1. Be4CdTe5 (space group I-4m2), -0.8% uniaxial strain along [001]: GFN1-xTB (tight binding) (remark: without LO-TO splitting) ω_max(Γ) 637 cm-1
2. LuSc2InGaN5 (space group Imm2, No. 44): DFT-HSE06 volume 11.6 Å³ per atom
3. TiPt4Al (space group Cmmm), +1% biaxial strain in the (001) plane: DFT-PBEsol (remark: without LO-TO splitting) ω_max(Γ) 362 cm-1
4. Y2CoNiB2N2 (space group P-4m2, No. 115): DFT-r2SCAN volume 11.2 Å³ per atom
5. delta-Sb2Te, ε_biax = +3% in the (0001) plane: DFT (LDA) (remark: without LO-TO splitting) ω_max(Γ) 158 cm-1; vs measured: Sb2Te (P-3m1): highest zone-centre phonon = 162 cm⁻¹ (film, Raman at room temperature)
6. CdPb2S3 (space group Immm, No. 71): DFT-HSE06 calculated min. direct gap 1.781 eV, harmonic average of the effective mass of holes over crystal directions 0.292 m_e
7. SiGe7 (space group P-4m2), at 8 GPa: DFT-r2SCAN volume 20.6 Å³ per atom
8. V2IrC (space group R-3m, No. 166): r²SCAN+SOC volume 11.4 Å³ per atom